Calculated properties

## LaRuMnSi$_{2}$ (lanthanum ruthenium manganese silicide) [F222, #22]
HSE06 results
computed VBM–CBM gap: 0.00 eV

## cerium disulfide [P4/nmm, #129]
r2SCAN results
remark: doubtful: so small a gap may close between the k-points
computed VBM–CBM gap: 0.04 eV

## FrLiHgTe$_{2}$ (francium lithium mercury telluride) [I$\bar{4}$m2, #119]
r2SCAN0 results
computed VBM–CBM gap: 2.18 eV

## Mg2ZnSnO4 [C2/m]
WC results
computed VBM–CBM gap: 0.81 eV

## HfZrPdS$_{6}$ (hafnium zirconium palladium sulfide) [P1, #1], -2% biaxial strain in the (010) plane
HLE16 results
computed VBM–CBM gap: 0.99 eV

## Nb-Mo compound Nb$_{4}$Mo [R$\bar{3}$m, #166]
PBEsol results
computed VBM–CBM gap: 0.00 eV

## beta-KrF2 [P42/mnm], at 2 GPa
r2SCAN+D3(BJ) results
computed VBM–CBM gap: 3.17 eV

## Na$_{3}$NbS$_{2}$Se$_{2}$ [Cmm2, #35]
HSE06 results
computed VBM–CBM gap: 3.50 eV

## bismuth tetroxide [C2/c, #15], +1.5% biaxial strain in the (100) plane
HSE06 results
computed VBM–CBM gap: 2.25 eV
experiment: unstrained BiO2 (C2/c): optical gap = 2.0 eV (at an unstated temperature)

## LiAgGa$_{2}$Se$_{4}$ (lithium silver gallium selenide) [I$\bar{4}$, #82]
HSE06 results
computed VBM–CBM gap: 2.30 eV
experiment: Li0.5Ag0.5GaSe2 (alloy, I-42d): band gap = 2.2 eV

## C$_{4}$Cl$_{4}$S$_{3}$ [P$\bar{1}$, #2], at 3 GPa
B3PW91 results
computed VBM–CBM gap: 3.22 eV

## YGe$_{2}$ (yttrium germanide) [I4$_{1}$/amd, #141], +2% biaxial strain in the (001) plane
HSE06 results
computed VBM–CBM gap: 0.00 eV
experiment: unstrained YGe2 (Cc (tetragonal), I41/amd): band gap = 0 eV (a metal, no gap)

## Y-Fe-Co-Ni compound Y$_{3}$Fe$_{2}$Co$_{6}$Ni [R$\bar{3}$m, #166]
WC results
computed VBM–CBM gap: 0.00 eV

## Au$_{5}$NiSb (gold nickel antimonide) [P4/mmm, #123], on the lattice of Au5NiAs
HSE06 results
computed VBM–CBM gap: 0.00 eV

## CsH$_{3}$Cd$_{2}$S$_{2}$O$_{10}$ [C2/m, #12], on the lattice of CsH3Cu2S2O10
HSE06 results
computed VBM–CBM gap: 5.07 eV

## C$_{7}$H$_{6}$P$_{2}$ [P2$_{1}$, #4]
HSE06+D3 results
computed VBM–CBM gap: 3.09 eV

## C$_{9}$H$_{8}$ClNO$_{3}$ [P$\bar{1}$, #2], at 1.5 GPa
DD-RSH-CAM results
computed VBM–CBM gap: 5.95 eV

## Hf$_{4}$CrC$_{2}$Te [P$\bar{6}$m2, #187]
PBEsol results
computed VBM–CBM gap: 0.00 eV

## Y$_{2}$AsTe [R$\bar{3}$m, #166]
HSE06 results
computed VBM–CBM gap: 0.00 eV

## TeO2 [C2/c], +4.5% shear strain between [100] and [010]
mBEEF results
computed VBM–CBM gap: 3.04 eV
experiment: unstrained TeO2 (amorphous): optical gap = 3.44 eV

## Cr-Mn-Fe compound CrMn$_{2}$Fe [Fm$\bar{3}$m, #225]
rSCAN results
remark: doubtful
computed VBM–CBM gap: 0.00 eV

## Hf$_{2}$FePdP$_{2}$ (hafnium iron palladium phosphide) [P$\bar{4}$m2, #115]
WC results
computed VBM–CBM gap: 0.63 eV

## Ir-Rh-Al-Ga compound Ir$_{2}$Rh$_{4}$Al$_{3}$Ga$_{3}$ [Pmmm, #47], +2.4% uniaxial strain along [100]
vdW-DF-C09 results
computed VBM–CBM gap: 0.00 eV

## D022 VNi$_{3}$
LDA results
computed VBM–CBM gap: 0.00 eV